Computed values

Experiment gives SnO (P4/nmm) a volume of 17.48 Å³/atom (diffraction). r2SCAN+rVV10 gives SnO (tin monoxide) (space group Pmn21, #31) a volume per atom of 19.0 A^3/atom.
rVV10 predicts that strontium potassium thallium oxide (Sr2K3TlO4) (space group Cm, #8) has a volume per atom of 21.7 A^3/atom.
PBEsol gives the Al-Zr-Sn compound Al6ZrSn (space group Amm2, #38) a volume per atom of 18.0 A^3/atom.
vdW-DF-cx predicts that the Sr-In compound SrIn3 (space group R-3m, #166) (remark: doubtful: it relaxed to a cell whose proportions differ from the given one's by over 8%) has a volume per atom of 29.9 A^3/atom.
r2SCAN predicts that the Pd-Pt-Sn compound Pd3PtSn4 (space group Pm, #6) has a volume per atom of 19.5 A^3/atom.
When unstrained PdO (P42/mmc) is measured, the volume is 12.23 Å³/atom (diffraction). r2SCAN predicts that palladinite (palladium oxide) (+2% uniaxial strain along [001]) has a volume per atom of 12.6 A^3/atom.
LDA gives Al2CS (space group I-42d, #122) a volume per atom of 15.0 A^3/atom.
r2SCAN+rVV10 gives the Ru-Ni-Zn compound RuNiZn2 (space group P4/mmm, #123) a volume per atom of 12.3 A^3/atom.
Experiment gives VBaPO6 (P21/c) a volume of 13.70 Å³/atom (diffraction). r2SCAN gives VBaPO6 (space group P312, #149) a volume per atom of 12.9 A^3/atom.
SCAN+rVV10 gives TiHf2SSe5 (space group Cm, #8) a volume per atom of 23.7 A^3/atom.
SevenNet-l3i5 (machine-learned potential) predicts that rubidium iridium selenide (RbIrSe2) (space group R3m, #160) has a volume per atom of 25.1 A^3/atom.
PBEsol predicts that TlBa2O3Br (space group P4/nmm, #129) has a volume per atom of 20.6 A^3/atom.
rev-vdW-DF2 predicts that calcium lanthanum indium nitride (Ca2LaInN) (space group P4/mmm, #123) has a volume per atom of 25.0 A^3/atom.
PBEsol predicts that cesium rubidium rhodium fluoride (Cs2RbRhF6) (space group R-3, #148) has a volume per atom of 19.4 A^3/atom.
r2SCAN predicts that the Nb-Mo-Rh-Al compound NbMoRh2Al4 (space group P-4m2, #115) has a volume per atom of 15.0 A^3/atom.
PBEsol predicts that magnesium cadmium niobium sulfide (MgCdNb2S7) (space group C2, #5) has a volume per atom of 24.6 A^3/atom.
r2SCAN predicts that gallium aluminum antimonide (GaAlSb2) (space group R3m, #160) (at 1 GPa) has a volume per atom of 28.7 A^3/atom.
PET-OMat-S (machine-learned potential) gives Ga3InP3As (space group P3m1, #156) a volume per atom of 23.0 A^3/atom.
HSE06 gives the Pd-Cd compound PdCd3 (space group Fmmm, #69) a volume per atom of 18.8 A^3/atom.
HSE06 predicts that the Hf-Nb-Mo compound HfNbMo3 (space group R3m, #160) has a volume per atom of 16.8 A^3/atom.
optB88-vdW predicts that tungsten aluminum carbide (W2AlC) (space group P63/mmc, #194) (-0.75% biaxial strain in the (10-10) plane) has a volume per atom of 13.2 A^3/atom.
LDA gives platinum silicide (PtSi2) (space group Fm-3m, #225) a volume per atom of 15.7 A^3/atom.
LDA gives the Sc-Cu compound ScCu5 (space group F-43m, #216) a volume per atom of 12.6 A^3/atom.
Experiment gives TiB2 (P6/mmm) a volume of 8.59 Å³/atom (diffraction). optB86b-vdW gives AlB2-type titanium diboride a volume per atom of 8.5 A^3/atom.